| formula | symmetry | case | experiment | method | result |
|---|---|---|---|---|---|
| hexagonal close-packed Al | - | initially HCP | Al (Fm-3m): shear modulus 26.1 GPa, Young's modulus 68.9 GPa (wire) | PBE+D3(BJ)-ATM | D(E) averaged from about 0.2 eV below to about 0.2 eV above EF 0.419 states/eV per atom; Fermi-surface average of vF 14.58 10⁵ m/s; G_Hill 25.16 GPa; modulus of elasticity (Hill average) 68.54 GPa; stiffness matrix element C11 128.7 GPa; stiffness matrix element C12 62.80 GPa |
| 6H-GeC | - | initial space group P63mc, form 2 | - | SevenNet-0 (machine-learned potential) | heat of formation 0.4 eV/atom |
| tetragonal Ta2CaO6 | No. 136 | - | - | PBE | a 4.913 angstrom; c-axis length 9.632 angstrom; ρ_calc 7.113 g/cm^3; mean nearest-neighbour (NN) spacing 2.035 angstrom; distance from tantalum to the closest atom in its first coordination shell 2.003 angstrom; maximum distance from Ta to its first-shell neighbors 2.021 angstrom |
| monoclinic ZnMgB4C4 | No. 10 | - | - | PBEsol | calculated energy band gap 0.6 eV |